DFT results

According to TASK, tetragonal H₄Pb₂CuO₄I₂ [P4mm] has a magnetic moment per atom of 0.08 μB per atom.

At the r²SCAN+rVV10 level, rhombohedral Ca₂Zn₃S₃Te₂ [R3m] shows a ΔEf of -1.21 eV atom⁻¹.

According to SCAN+rVV10, rhombohedral MgCN₂ [R3̄m] (-1.5% biaxial strain in the (11-20) plane, other dimensions held) (remark: doubtful) has an electron effective mass of 0.93 mₑ.

At the r²SCAN level, hexagonal Ge₂Si [P6̄2m] shows a volume per atom of 17.9 Å^3/atom.

According to PET-OMat-S (machine-learned potential), WMn2GaB4 [Pmmm] has a volume per atom of 9.3 Å^3/atom.

According to LDA, CrAl3 [I4/mmm] (-1% uniaxial strain along [001]) (remark: not the ground state) has an average DOS within approximately ±0.2 eV of the Fermi level of 0.618 states/eV per atom, an electron spin polarization in an energy window around EF of 29.44 %, a highest spin moment of any atom of 1.722 μ_B, a magnetocrystalline anisotropy energy (MAE, easy axis positive) of 0.013 meV atom⁻¹, a MAE density (easy axis if positive) of 0.157 MJ/m³ and a M_orb for the most magnetic atomic species of 0.003 μ_B.

According to GGA-PBEsol, YGaN2 [P3m1] (remark: without LO-TO splitting) has a highest optical phonon frequency at Γ of 679 1/cm.

At the GGA-PBEsol level, CdY [Pm-3m] shows a volume per atom of 25.1 Å^3/atom. In experiments on CdY (Pm-3m), the volume is 25.72 Å³/atom (diffraction).